{"compound": "CdAt3", "space_group": "C2", "method": "PET-MAD-S 1.6 (machine-learned potential)", "volume per atom [Å3/atom]": 46.3}
{"compound": "Mg₂CdZn₃O₆", "space_group": "P3m1", "method": "MACE-MPA-0 (machine-learned potential)", "volume per atom [Å3/atom]": 10.5}
{"compound": "TiIrRhIn", "space_group": "I4̄m2", "system": "+0.5% (001) biaxial strain", "method": "r2SCAN meta-GGA", "volume per atom [Å3/atom]": 15.7}
{"compound": "TaCo2Sb2", "space_group": "P-3m1", "method": "r2SCAN meta-GGA", "volume per atom [Å3/atom]": 21.1}
{"compound": "LuCoIrGe₂", "space_group": "I4̄m2", "system": "-1.5% (001) biaxial strain", "method": "PET-OMat-S (machine-learned potential)", "volume per atom [Å3/atom]": 16.3}
{"compound": "LiCa2PSe", "space_group": "P4/mmm", "system": "-1.5% biaxial strain in the (001) plane", "method": "r2SCAN meta-GGA", "volume per atom [Å3/atom]": 25.4}
{"compound": "delafossite AgInO₂", "method": "DFT-LDA", "volume per atom [Å3/atom]": 14.3, "experiment": "volume 14.63 Å³/atom (diffraction)"}
{"compound": "Sn₂Si₃Se₆", "space_group": "C2", "method": "PET-MAD-S 1.6 (machine-learned potential)", "volume per atom [Å3/atom]": 24.3}
{"compound": "ordered Cd₀.₇₅Zn₀.₂₅Pt", "space_group": "I4/mmm", "method": "optPBE-vdW", "volume per atom [Å3/atom]": 17.1}
{"compound": "Ag₃In₂GaO₆", "space_group": "C2/m", "method": "DFT (PBEsol)", "volume per atom [Å3/atom]": 13.7}
{"compound": "SrLaAg2P2", "space_group": "P-3m1", "method": "PET-MAD-S 1.6 (machine-learned potential)", "volume per atom [Å3/atom]": 23.0}
{"compound": "Na₄AuBr₂Cl", "space_group": "P2/m", "method": "optB88-vdW", "volume per atom [Å3/atom]": 25.9}
{"compound": "LaZrC", "space_group": "Pmmn", "method": "SG4", "volume per atom [Å3/atom]": 21.5}
{"compound": "Sc2Pd2HgAu", "space_group": "Amm2", "method": "rev-vdW-DF2", "volume per atom [Å3/atom]": 18.0}
{"compound": "GaAl₂N₃", "space_group": "Imm2", "system": "at 12 GPa", "method": "r2SCAN meta-GGA", "volume per atom [Å3/atom]": 10.2}
{"compound": "LaIrSn₃", "space_group": "I4mm", "method": "DFT (PBEsol)", "volume per atom [Å3/atom]": 24.7}
{"compound": "Al₆P₂AsSb₃", "space_group": "P3m1", "method": "HISS", "volume per atom [Å3/atom]": 24.9}
{"compound": "FrAgCu₂Te₂", "space_group": "C2/m", "method": "r²SCAN+D3(BJ)-ATM", "volume per atom [Å3/atom]": 36.0}
{"compound": "zincblende BeSe", "system": "+1.2% (111) biaxial strain", "method": "LAK", "volume per atom [Å3/atom]": 17.9}
{"compound": "BaMg₂N₂", "space_group": "P3̄m1", "method": "DFT (PBEsol)", "volume per atom [Å3/atom]": 15.6}
{"compound": "CsKAuBi", "space_group": "Ama2", "method": "PET-OMAD-S (machine-learned potential)", "volume per atom [Å3/atom]": 38.4}
{"compound": "Cd₂PAt", "space_group": "I4̄2d", "method": "DFT (PBEsol)", "volume per atom [Å3/atom]": 32.1}
{"compound": "AlNb2Mo2W", "space_group": "Cm", "method": "r2SCAN meta-GGA", "volume per atom [Å3/atom]": 16.3}
{"compound": "Mg₂Y", "space_group": "Fd3̄m", "method": "DFT-LDA", "volume per atom [Å3/atom]": 24.3, "experiment": "Mg2Y (P63/mmc): volume 25.47 Å³/atom (diffraction)"}